Tl4PbI6 (Pbam): calculated and measured properties

Density: calculated: DFT-PBEsol 7.143 g/cm³; r2SCAN+rVV10 6.94 g/cm³ | lab: 6.7 g/cm³ (measured density)
Volume: calculated: DFT-PBEsol 37.75 Å³/atom; r2SCAN+rVV10 38.87 Å³/atom; DFT-PBE 42.65 Å³/atom; MACE-MPA-0 (machine-learned potential) 42.95 Å³/atom | lab: 39.36 Å³/atom (diffraction)
Band gap: calculated: DFT-PBE 2.05 eV; HSE03 2.60 eV; r2SCAN+rVV10 2.55 eV; DFT-PBEsol 1.99 eV; DFT-HSE06 2.81 eV; LAK 2.70 eV | lab: 2.35 eV (optical gap, at room temperature, from the optical absorption edge, on a crystal)